Rh2BaP2 [I4/mmm, no. 139], (1 0 3) face by r2SCAN meta-GGA → surface energy σ 0.8 J/m²
MoBi2O6 [Cmce, no. 64] by r2SCAN meta-GGA → ρ_calc 8.41 g/cm³, decomposition energy ΔE_d (compound minus competing phases) 59 meV atom⁻¹, E_coh per atom 4.71 eV/atom; vs lab value: MoBi2O6 (γ, Pca21): density 8.26 g/cm³ (observed density)
chalcopyrite GaCuSe2 by HSE06 hybrid DFT → calculated minimum direct band gap 1.39 eV; vs lab value: band gap 1.65 eV (chalcopyrite, direct)
TaSr3NaO6 [R-3c, no. 167] by HSE06 hybrid DFT → calculated minimum direct band gap 5.47 eV
ordered ZnTe0.25Se0.5S0.25 [I-42m, no. 121] by r2SCAN meta-GGA → ρ_calc 5.18 g/cm³, decomposition energy ΔE_d (compound minus competing phases) 21 meV atom⁻¹, E_coh per atom 2.80 eV/atom
SnAc2Te [I41/amd, no. 141], neutral Sn monovacancy by r2SCAN+rVV10 → vacancy-induced change in total magnetic moment 0.00 Bohr magnetons
WBi6O12 [R-3, no. 148] by r2SCAN meta-GGA → net magnetic moment μ 0.0 μB per atom
Ca3N2 [C2/m, no. 12] by HSE06 hybrid DFT → calculated VBM–CBM gap 2.5 eV; vs lab value: Ca3N2 (α, anti-bixbyite, Ia-3): band gap 1.55 eV
Mg4Bi2O9 [P-3c1, no. 165], Na interstitial by r2SCAN meta-GGA → relaxation volume of one Na interstitial 13.1 Å3, change in total magnetic moment of the cell on adding one Na atom 0.00 Bohr magnetons
ZrSi2O6 [C2/c, no. 15] by DD-RSH-CAM → calculated DD-RSH-CAM band gap 9.18 eV
GaScCaO4 [R3m, no. 160] by r2SCAN meta-GGA → ρ_calc 4.12 g/cm³, decomposition energy ΔE_d (compound minus competing phases) 160 meV atom⁻¹, E_coh per atom 5.82 eV/atom
CsZnTl4 [Cmcm] by r2SCAN meta-GGA → G-modulus 9 GPa, Young's modulus 25 GPa
Ti2FeRu2Rh3B2 [Pbam], (310) surface, slab: large by RPBE → H2O adsorption energy using the revised PBE functional of Hammer, Hansen and Nørskov -0.69 eV, NH3 adsorption energy using the revised PBE functional of Hammer, Hansen and Nørskov -0.92 eV, RPBE adsorption energy difference (H2O minus NH3) 0.231 eV
YZr5N6 [C2/m] by r2SCAN meta-GGA → calculated VBM–CBM gap 0.0 eV
InPt4Pr [F-43m, no. 216], (2 1 1) face by r2SCAN meta-GGA → surface energy σ 1.4 J/m²
Bi2YO4Br [P4/mmm, no. 123] by HSE06 hybrid DFT → calculated VBM–CBM gap 2.2 eV
RhNbSi [Pnma, no. 62] by r2SCAN+rVV10 → formation energy -0.9 eV/atom
Ge4SiSe6 [P1, no. 1], NM calculation by r2SCAN+rVV10 → ρ_calc 4.40 g/cm³, E_coh per atom 3.60 eV/atom
Zn3Pd [I4/mmm, no. 139] by r2SCAN meta-GGA → formation energy -0.4 eV/atom
V2SrO6 [Pnma, no. 62] by HSE06 hybrid DFT → cell volume per atom 13 Å³/atom; vs lab value: volume 12.49 Å³/atom (diffraction)
TaRb3Se4 [Pnma, no. 62] by HSE06 hybrid DFT → calculated minimum direct band gap 3.17 eV
AlCuTeSe [Cc, no. 9] by r2SCAN+rVV10 → ρ_calc 5.12 g/cm³, decomposition energy ΔE_d (compound minus competing phases) 15 meV atom⁻¹, E_coh per atom 3.82 eV/atom
ordered AgMg2In0.125Ga0.875Te4 [I-42m, no. 121] by HSEsol → net magnetic moment μ 0.0 μB per atom
Mn13Ge2 [P-1, no. 2], (0 0 1) face by RPBE (remark: relaxed again to a b axis 13% shorter than its try's) → E_ad of H using RPBE -0.54 eV, OH adsorption energy using the revised PBE functional of Hammer, Hansen and Nørskov -1.15 eV, RPBE-calculated ΔE_ads(H) − ΔE_ads(OH) 0.61 eV